First-principles data

With HSE06@PBE, we obtain for BiSb₃Se₂Te₄ (Cm, monoclinic) (remark: doubtful: the gap is so narrow that the bands may be crossed or inverted) a calculated energy band gap of 0.0 eV.
With PBEsol, we obtain for TiSi2NbC4 (P3m1) (-1.6% biaxial strain in the (0001) plane) a calculated energy band gap of 0.0 eV.
Calculations on MgBe2N2 (P-3m1) with GW (G0W0@PBE) yield a calculated energy band gap of 5.7 eV.
With GW (G0W0@PBE), we obtain for ordered Mg₀.₅Zn₀.₅O (P4/mmm, tetragonal) a calculated energy band gap of 3.2 eV. In the lab, Mg0.5Zn0.5O (alloy) shows a band gap of 4.5 eV (film, metastable solid solution).
Calculations on Ga₃AsSb₂ (Imm2, orthorhombic) (-2.4% strain along [100], no Poisson relaxation) with PBE yield a calculated energy band gap of 0.0 eV.
Calculations on 4H-silicon carbide (P6₃mc, hexagonal) (at p = 5 GPa) with HSE06@PBE yield a calculated energy band gap of 3.2 eV. When SiC (4-layer polytype, P63mc) at ambient pressure is measured, the band gap is 3.27 eV (optical).
Calculations on SrMg₂N₂ (P3̄m1, trigonal) (-1.2% (0001) biaxial strain) with GW (G0W0@PBE) yield a calculated energy band gap of 2.6 eV.
Calculations on NiCu₈Al₃ (I4̄m2, tetragonal) with PBEsol yield a calculated energy band gap of 0.0 eV.
Calculations on ordered Ge₀.₇₅Si₀.₂₅O₂ (P2/m, monoclinic) with SCAN yield a calculated energy band gap of 2.8 eV.
Calculations on anatase hafnia (I4₁/amd, tetragonal) with PBEsol yield a calculated energy band gap of 4.4 eV. In experiments on HfO2 (monoclinic, P21/c), the band gap is 6.0 eV (approximate).
Calculations on BaSrGa₄Te₈ (C2, monoclinic) with LDA (remark: doubtful: the gap is so narrow that the bands may be crossed or inverted) yield a calculated energy band gap of 0.1 eV.
With PBE+D3(BJ), we obtain for TiCl₄ (titanium(IV) chloride) (P2/c, monoclinic) a calculated energy band gap of 2.4 eV.
Calculations on ordered Ga₀.₅Al₀.₅N (R3m, rhombohedral) with GW (G0W0@PBE) yield a calculated energy band gap of 4.1 eV.
With GW (G0W0@PBE), we obtain for rutile SnO2 (P42/mnm) (+1% biaxial strain in the (001) plane) a calculated energy band gap of 1.7 eV. Measurements on unstrained SnO2 (P42/mnm) find a band gap of 3.5 eV (approximate).
With HSE06@PBE, we obtain for ordered W₀.₅Mo₀.₅Se₂ (P6̄m2, hexagonal) a calculated energy band gap of 1.2 eV. When W0.5Mo0.5Se2 (monolayer, P63/mmc) is measured, the optical gap is 1.57 eV (monolayer, 300 K, photoluminescence).
With HSEsol, we obtain for ZnBi2GeO6 (R3) a calculated energy band gap of 4.2 eV.